DFT results

We ran PBEsol on UAuC2 (P4/nmm, tetragonal) and found that its magnetic moment per atom is 0.31 μB/atom.
When Pd5Ag4 (C2/m) is calculated with r2SCAN, the density of states within about 0.2 eV of the Fermi energy is 0.596 states/eV per atom.
When Cu2STe (R3m, rhombohedral) (P = 4.5 GPa) is calculated with HSE06, the calculated electronic band gap is 0.00 eV.
When InAl3AsSb3 (Amm2, orthorhombic) is calculated with MACE-MPA-0 (machine-learned potential), the heat of formation is -0.20 eV per atom.
We ran BEEF-vdW on GeGaBiSe (P3m1, trigonal) and found that its single-crystal elastic constant C33 is 18.04 GPa, its single-crystal elastic constant C44 is 8.38 GPa and its VRH Poisson's ratio is 0.256.
When NaCd2InS4 (Pmm2, orthorhombic) is calculated with PBEsol, the average volume per atom is 25.6 Å^3/atom.
When HfZrFe4 (P-3m1, trigonal) (lattice fixed to that of HfTiFe4) is calculated with PBEsol (remark: doubtful: two programs disagree under PBEsol), the magnetic moment per atom is 0.73 μB/atom.
When CaHgGe (P4/nmm, tetragonal) is calculated with r2SCAN, the average volume per atom is 24.2 Å^3/atom.
When Mg2Hg2S3Te (Pmmm, orthorhombic) is calculated with rev-vdW-DF2, the calculated electronic band gap is 0.00 eV.
We ran PBEsol on Ti3GaVSe8 (R3m, rhombohedral) and found that its magnetic moment per atom is 0.15 μB/atom.
In experiments on unstrained Ni (Fm-3m), the volume is 10.94 Å³/atom (293 K, diffraction). When Ni (Fm-3m) (+1% biaxial strain in the (110) plane) is calculated with SevenNet-0 (machine-learned potential), the average volume per atom is 10.9 Å^3/atom.
We ran PBEsol on Ba4As2O (I4mm, tetragonal) and found that its K_0 is 40 GPa.
We ran PBEsol on InB3AsSb3 (Pmm2, orthorhombic) and found that its heat of formation is 0.35 eV per atom.
When AlPGeS (P3m1, trigonal) is calculated with LDA (VWN), the average electron effective mass is 0.51 m_0.
When Pb5SSe2Te2 (R-3m, rhombohedral) (R-3m atomic arrangement with 43% mixed pairs) is calculated with PBEsol, the average volume per atom is 29.7 Å^3/atom.
When Zn4SSe3 (Amm2) (-1.5% uniaxial strain along [010]) is calculated with Stillinger-Weber (force field), the E_strained − E_unstrained is 1.380 meV per atom and the uniaxial tensile stress (negative in compression) is -1.352 GPa.
We ran r2SCAN on CrAl (Pm-3m) and found that its magnetic moment per atom is 0.00 μB/atom.
We ran mBEEF on Mn6CN2 (P-31m, trigonal) (P = 10 GPa) and found that its magnetic moment per atom is 1.56 μB/atom.
We ran TM on Y3SiC (Pm-3m, cubic) and found that its average volume per atom is 21.7 Å^3/atom.
We ran SevenNet-0 (machine-learned potential) on BiVCl6 (R-3, rhombohedral) (uniaxial strain ∥ [0001]: +2%, transverse dimensions constant) and found that its E_strained − E_unstrained is 1.134 meV per atom and its uniaxial tensile stress (negative in compression) is 0.632 GPa.
We ran BEEF-vdW on Ta6WSi (Pm-3, cubic) and found that its calculated electronic band gap is 0.00 eV.
When CdBe2HgTe4 (I-42m) is calculated with r2SCAN, the heat of formation is -0.36 eV per atom.
We ran PET-OMat-S (machine-learned potential) on MnNi2Bi (P4/mmm) and found that its heat of formation is 0.20 eV per atom.
We ran SevenNet-l3i5 (machine-learned potential) on TlCuO2 (P63/mmc, hexagonal) ((0001)-plane biaxial strain: +1.5%) and found that its E_strained − E_unstrained is 2.748 meV per atom and its half-trace of the in-plane stress tensor (compression negative) is 1.811 GPa.